Simulation summary

Task: estimate the SOGGA result for LaLi3Al2 (space group P6/mmm).
Answer: average volume per atom 20.3 Å3/atom

Q: What does GGA-PBEsol give for AlGaInTe4 (space group I-4)?
A: The average volume per atom is 32.1 Å3/atom.

Task: estimate the MACE-MPA-0 (machine-learned potential) result for Al2AuCuSe4 (space group I-4).
Answer: average volume per atom 23.6 Å3/atom

Q: What does GGA-PBEsol give for W (space group I4/mmm)?
A: The average volume per atom is 16.0 Å3/atom.
As measured, W (Im-3m) has a volume of 15.85 Å³/atom (diffraction).

Task: estimate the GGA-PBEsol result for Au2InSb (space group P4/mmm).
Answer: average volume per atom 22.4 Å3/atom

Q: What does GGA-PBEsol give for AlCu2O8Sc3 (space group R-3m)?
A: The average volume per atom is 11.2 Å3/atom.

Task: estimate the vdW-DF3-opt2 result for nevskite (BiSe) (space group P-3m1).
Answer: average volume per atom 29.7 Å3/atom
When BiSe (Fm-3m) is measured, the volume is 26.87 Å³/atom (diffraction).

Task: estimate the r2SCAN meta-GGA result for Zr3AlO (space group Cmcm) (+1.5% biaxial strain in the (001) plane).
Answer: average volume per atom 17.6 Å3/atom

Task: estimate the PET-OMat-S (machine-learned potential) result for As3Nb2PSi4V2 (space group I4mm).
Answer: average volume per atom 15.2 Å3/atom

Q: What does r2SCAN meta-GGA give for ScSF (space group P63/mmc)?
A: The average volume per atom is 14.6 Å3/atom.

Q: What does GGA-PBEsol give for GePbSn2 (space group P-6m2)?
A: The average volume per atom is 33.1 Å3/atom.

Q: What does PET-OMat-S (machine-learned potential) give for Cd3HgS2Se2 (space group R3m) ((11-20)-plane biaxial strain: +0.8%)?
A: The average volume per atom is 28.4 Å3/atom.